| formula | space group | case | functional | remark | result | measured |
|---|---|---|---|---|---|---|
| Zr3Pd4Sb4 (zirconium palladium antimonide) | I-42m, no. 121 | - | DFT (r2SCAN) | - | volume per atom 22.9 Å^3/atom | - |
| AgCrTiS4 (silver chromium titanium sulfide) | I212121, no. 24 | - | DFT (r2SCAN) | - | density ρ 4.14 g/cm³; decomposition energy ΔEd (compound minus competing phases) 4 meV atom⁻¹; cohesive energy 4.33 eV per atom | - |
| K3V3O8 (potassium vanadium oxide) | P-3m1, no. 164 | - | r2SCAN+U | - | elastic shear modulus 36 GPa; modulus of elasticity 90 GPa | - |
| Cs2SiS3 | C2/m, no. 12 | (010) slab | DFT (r2SCAN) | - | γ_surf 0.18 J m-2 | - |
| LiCaP3O9 | P-1, no. 2 | - | r2SCAN+rVV10 | - | volume per atom 11.6 Å^3/atom | volume 11.76 Å³/atom (296 K, diffraction) |
| Li5AlCl8 (lithium aluminum chloride) | Cmmm, no. 65 | - | G0W0@r2SCAN | - | theoretical smallest direct gap from G0W0 with spin-orbit coupling 8.76 eV; theoretical energy of the minimum direct gap above Eg in G₀W₀ with SO coupling 0.04 eV | - |
| ScNbN2 (scandium niobium nitride) | P63/mmc, no. 194 | - | r2SCAN+rVV10 | - | magnetization M 0.00 Bohr magnetons per atom | - |
| Tb-Ag-Sn compound TbAgSn | P63mc, no. 186 | - | DFT (r2SCAN) | - | E_f -0.68 eV per atom | - |
| C4N4S3 | Pbcn, no. 60 | (012) slab | r2SCAN+rVV10 | - | γ_surf 0.19 J m-2 | - |
| NaSbTeO6 | P-31c | - | DFT (r2SCAN) | - | density ρ 5.06 g/cm³; decomposition energy ΔEd (compound minus competing phases) -51 meV atom⁻¹; cohesive energy 4.01 eV per atom | - |
| defect chalcopyrite ZnGa2Te4 | - | - | AFQMC on cohesion (with the RPA's size correction) | - | AFQMC atomization energy per atom 2.864 eV per atom; relative correlation contribution to the cohesive energy 49 % | - |
| MnAl2Si (manganese aluminum silicide) | P42/mnm, no. 136 | - | DFT (r2SCAN) | - | density ρ 3.76 g/cm³; decomposition energy ΔEd (compound minus competing phases) 88 meV atom⁻¹; cohesive energy 3.93 eV per atom | - |
| Y3SiS2 | Immm, no. 71 | - | DFT (r2SCAN) | - | magnetization M 0.00 Bohr magnetons per atom | - |
| Hf-Pd-Ga compound HfPdGa2 | Pnma, no. 62 | - | DFT (r2SCAN) | - | magnetization M 0.00 Bohr magnetons per atom | - |
| CaY6S8 (calcium yttrium sulfide) | Fm-3m, no. 225 | - | DFT (r2SCAN) | - | E_f -2.36 eV per atom | - |
| Tl4Ni7(PO4)6 | Cm | - | r2SCAN+U+rVV10 | - | maximum atomic magnetic moment μ_max 1.73 Bohr magnetons; saturation magnetization 0.00 T; energy change from FM to the most stable non-FM ordering -3 meV per magnetic atom | - |
| CoSeS | Pmn21, no. 31 | - | DFT (r2SCAN) | - | E_f -0.38 eV per atom | - |
| Y-Ni-Sn compound YNiSn | Pnma, no. 62 | - | PBEsol+DMFT at 600 K with a fixed double counting, paramagnetic | - | DMFT spectral gap in the paramagnetic state 0.0 eV; m*/m_DFT from DMFT 1.16; DMFT electronic specific heat coefficient per formula unit 5.0 mJ/(mol K²); maximum instantaneous local moment along a single axis (DMFT) 0.99 Bohr magnetons; largest dynamically screened local magnetic moment along a single axis in the paramagnetic phase (DMFT) 0.10 Bohr magnetons | - |
| NbNiAs (niobium nickel arsenide) | Pnma, no. 62 | - | derived from the RPA on formation and cohesion (on r2SCAN's orbitals) | - | −ΔHf per unit mass (RPA) 0.762 kJ/g | - |
| TaNbO4 (tantalum niobium oxide) | I41, no. 80 | - | G0W0 with the Bethe-Salpeter equation (from r2SCAN) | estimated for the indirect exciton, with the direct one at 1.03 eV | theoretical optical bandgap at the G0W0/BSE level 0.80 eV | - |
| TeSe5 | C2, no. 5 | - | r2SCAN+rVV10 | - | density ρ 5.18 g/cm³; decomposition energy ΔEd (compound minus competing phases) 1 meV atom⁻¹; cohesive energy 2.67 eV per atom | - |
| Hf15SiO32 | P1, no. 1 | - | hybrid DFT (HSE06) | - | density ρ 9.73 g/cm³; decomposition energy ΔEd (compound minus competing phases) 53 meV atom⁻¹ | - |
| Pb4Ti2Sb2O13 | P1, no. 1 | (011) slab | r2SCAN+rVV10 | may be polar | γ_surf 1.22 J m-2 | - |
| CsSbSe2 | P21/c, no. 14 | - | DFT (r2SCAN) | - | bulk modulus B0 16 GPa | - |
| WRu7 | P-6m2 | - | DFT (r2SCAN) | - | E_f -0.04 eV per atom | - |
| Fe3Ir | P-6m2 | (10-10) surface | DFT (r2SCAN) | - | γ_surf 1.98 J m-2 | - |
| AgZn2BO4 | I-42m, no. 121 | - | r2SCANh | - | theoretical bandgap energy 1.84 eV | - |
| BaSc2Si3O10 | P21/m | - | DFT (r2SCAN) | - | volume per atom 12.4 Å^3/atom | volume 12.37 Å³/atom (diffraction) |
| Ca3Tc2O7 (calcium technetium oxide) | Cmc21, no. 36 | - | hybrid DFT (HSE06) | - | magnetization M 0.00 Bohr magnetons per atom | - |
| Li3Sc5S8 (lithium scandium sulfide) | R-3m, no. 166 | - | DFT (r2SCAN) | - | density ρ 2.96 g/cm³; decomposition energy ΔEd (compound minus competing phases) -5 meV atom⁻¹; cohesive energy 5.10 eV per atom; total DOS at the Fermi energy 0.25 per eV per atom | - |
| Li-Mg-Ga compound Li6MgGa2 | R-3m, no. 166 | (11-20) slab | DFT (r2SCAN) | - | γ_surf 0.63 J m-2 | - |
| wurtz-stannite Ag2CdSiS4 | - | (010) slab | r2SCAN+rVV10 | - | ionization energy 5.69 eV | - |